Calculated properties

LDA run on RuCoNi3Al5 (Amm2), +3% uniaxial strain along [010], other dimensions held finished: magnetic moment per atom = 0.03 μ_B/atom
PBEsol run on CuZn3Sn2 (Pmm2), +0.5% biaxial strain in the (100) plane finished: longest Cu–X distance (X = first-shell neighbor) = 2.894 Å, ε_⊥ (normal to the (100) plane) = -0.288 %
r2SCAN run on ordered Sc0.75Ga0.25N (P4/mmm) finished: arithmetic mean of the Voigt and Reuss shear moduli = 155.2 GPa, isotropic Young's modulus in the Voigt–Reuss–Hill (VRH) scheme = 374.6 GPa, elastic stiffness coefficient c11 = 433.0 GPa, elastic stiffness coefficient c12 = 65.79 GPa, elastic stiffness coefficient c13 = 132.9 GPa
PBE run on Ta2NbCN2 (Pm) finished: cell volume per atom = 11.8 A^3/atom
PBEsol run on SnGeSi2O8 (Pmmm) finished: cell volume per atom = 9.4 A^3/atom
PBEsol run on AlTaN2O (C2/m), +0.8% biaxial strain in the (001) plane finished: directional harmonic mean hole mass ⟨1/m_h*⟩⁻¹ = 0.816 m0, strain-induced change in total energy = 1.989 meV per atom, half-trace of the in-plane stress tensor (compression negative) = 3.578 GPa
PBE run on CaF2-type cobalt disilicide, +1.5% biaxial strain in the (001) plane finished: cell volume per atom = 13.0 A^3/atom [experiment: unstrained CoSi2 (Fm-3m): volume = 12.87 Å³/atom (diffraction)]
PBE+U run on YMn4Ni3O12 (Im-3) finished: largest on-site spin moment = 3.350 Bohr magnetons